Simulation summary

With DFT-r2SCAN, we obtain for orthorhombic Ni3Ir13 (space group Amm2) a largest local moment of 0.83 μ_B, a Js of 0.00 T, a spin polarization ratio at the Fermi energy (absolute value) of 0.00 % and an energy of the lowest non-ferromagnetic order relative to the ferromagnetic state of -8 meV per magnetic atom.
With DFT-r2SCAN, we obtain for tetragonal Sr2RuMoO8 (space group I-4) a largest local moment of 0.81 μ_B, a Js of 0.00 T and an energy of the lowest non-ferromagnetic order relative to the ferromagnetic state of -5 meV per magnetic atom.
With DFT-r2SCAN, we obtain for cubic strontium molybdate(IV) a largest local moment of 0.78 μ_B, a Js of 0.00 T, a spin polarization ratio at the Fermi energy (absolute value) of 0.00 % and an energy of the lowest non-ferromagnetic order relative to the ferromagnetic state of -96 meV per magnetic atom.
Calculations on rhombohedral Ca4IrO6 (space group R-3c) with DFT-r2SCAN (remark: the magnetic order is undecided) yield a largest local moment of 0.46 μ_B, a Js of 0.08 T and an energy of the lowest non-ferromagnetic order relative to the ferromagnetic state of 4 meV per magnetic atom. Experimentally, it has an ordered moment of 0.42 μB (for Ir, 4 K, neutron powder diffraction).
Calculations on trigonal KPa2P3 (space group P-3m1) with DFT-r2SCAN (remark: the magnetic order is undecided) yield a largest local moment of 0.08 μ_B, a Js of 0.02 T, a spin polarization ratio at the Fermi energy (absolute value) of 8 % and an energy of the lowest non-ferromagnetic order relative to the ferromagnetic state of 1 meV per magnetic atom.
With r2SCAN+U, we obtain for SrV4O8 (space group C2/m) (remark: the magnetic order is undecided) a largest local moment of 1.43 μ_B, a Js of 0.39 T and an energy of the lowest non-ferromagnetic order relative to the ferromagnetic state of 0.0 meV per magnetic atom.
With DFT-r2SCAN, we obtain for monoclinic Pd2AlO6 (space group P2/m) a largest local moment of 0.18 μ_B, a Js of 0.12 T, a spin polarization ratio at the Fermi energy (absolute value) of 62 % and an energy of the lowest non-ferromagnetic order relative to the ferromagnetic state of 5 meV per magnetic atom.
Calculations on orthorhombic AgV2O6 (space group Pbcn) with r2SCAN+U yield a largest local moment of 0.43 μ_B, a Js of 0.00 T and an energy of the lowest non-ferromagnetic order relative to the ferromagnetic state of -9 meV per magnetic atom.
With DFT-r2SCAN, we obtain for orthorhombic Mg9MnO10 (space group Cmmm) a largest local moment of 4.08 μ_B, a Js of 0.00 T and an energy of the lowest non-ferromagnetic order relative to the ferromagnetic state of -81 meV per magnetic atom.
With r2SCAN+rVV10, we obtain for triclinic GdIn7TeSe19 (space group P1) (remark: the magnetic order is undecided) a largest local moment of 6.97 μ_B, a Js of 0.10 T and an energy of the lowest non-ferromagnetic order relative to the ferromagnetic state of 0.0 meV per magnetic atom.
With DFT-r2SCAN, we obtain for orthorhombic La4GeS2 (space group Cmcm) (remark: the magnetic order is undecided) a largest local moment of 0.08 μ_B, a Js of 0.05 T and a spin polarization ratio at the Fermi energy (absolute value) of 3 %.
With DFT-r2SCAN, we obtain for Mg3Co2 (space group P4132) a largest local moment of 1.76 μ_B, a Js of 0.47 T, a spin polarization ratio at the Fermi energy (absolute value) of 23 % and an energy of the lowest non-ferromagnetic order relative to the ferromagnetic state of 63.8 meV per magnetic atom.
With r2SCAN+rVV10, we obtain for monoclinic TlCa4GdTh3Br23 (space group Pm) (remark: the magnetic order is undecided) a largest local moment of 7.07 μ_B, a Js of 0.10 T and an energy of the lowest non-ferromagnetic order relative to the ferromagnetic state of -3 meV per magnetic atom.
With DFT-r2SCAN, we obtain for tetragonal V4Mn5Al (space group P4/m) a largest local moment of 2.96 μ_B, a Js of 0.36 T and a spin polarization ratio at the Fermi energy (absolute value) of 42 %.
With r2SCAN+rVV10, we obtain for (H3O)8NiSn3(Cl2)Cl22·32H2O (space group P1) (remark: the magnetic order is undecided) a largest local moment of 1.58 μ_B and a Js of 0.01 T.
Calculations on rhombohedral lanthanum ferrite (space group R-3c) with r2SCAN+U yield a largest local moment of 3.92 μ_B, a Js of 0.00 T and an energy of the lowest non-ferromagnetic order relative to the ferromagnetic state of -252 meV per magnetic atom. When LaFeO3 (Pnma) is measured, the saturation magnetisation is 0.008294 T (weak ferromagnetism of canted antiferromagnet). When LaFeO3 (orthorhombic perovskite, Pnma) is measured, the ordered moment is 4.6 μB (for Fe).